AlB2-type YB$_2$ [P6/mmm, #191] by DFT-PBE -> D(E) averaged from about 0.2 eV below to about 0.2 eV above E$_F$ 0.326 states/eV per atom, avg. Fermi velocity v$_F$ 6.022 10⁵ m/s
Li2O [Fm-3m], at 10 GPa by DFT (LDA) (remark: without LO-TO splitting) -> highest Γ-point phonon frequency 621 cm-1; vs lab value: Li2O (antifluorite, Fm-3m) at ambient pressure: highest zone-centre phonon = 520 cm⁻¹ (powder, Raman spectroscopy)
CsCl-type VRu by DFT-PBE -> D(E) averaged from about 0.2 eV below to about 0.2 eV above E$_F$ 1.663 states/eV per atom, avg. Fermi velocity v$_F$ 2.900 10⁵ m/s
zinc-blende HgTe, pressure: 6 GPa by DFT-PBEsol -> average volume per atom 31.1 Å3/atom; vs lab value: HgTe (F-43m) at ambient pressure: volume = 33.50 Å³/atom (diffraction)
rock-salt LaP [Fm-3m], -0.75% uniaxial strain along [001] by PBE+D3 -> D(E) averaged from about 0.2 eV below to about 0.2 eV above E$_F$ 0.096 states/eV per atom, E$_{strain}$ 0.838 meV per atom, axial stress under uniaxial loading (tensile positive) -1.294 GPa
InGaN2 [P3m1] by PET-OMat-S (machine-learned potential) -> orientation-averaged phonon thermal conductivity at 300 K 69.56 W/m·K, κ$_L$ (⊥ c, 300 K) 73.33 W/m·K, phonon thermal conductivity along the c-axis at 300 K 62.01 W/m·K, Tr(κ$_L$)/3 at 300 K with zero isotopic mass variance 72.52 W/m·K
zinc-blende AlP [F-43m] by DFT-PBEsol -> orientation-averaged phonon thermal conductivity at 300 K 86.45 W/m·K, Tr(κ$_L$)/3 at 300 K with zero isotopic mass variance 86.45 W/m·K; vs lab value: thermal conductivity = 90 W/(m K) (zincblende, 298 K)
TaMo2 [P-3m1] by AM05 -> basal-plane resistivity scaling figure of merit (ρ$_{0λ}$) 7.730 10⁻¹⁶ Ω m², c-axis resistivity–mean free path product 6.919 10⁻¹⁶ Ω m²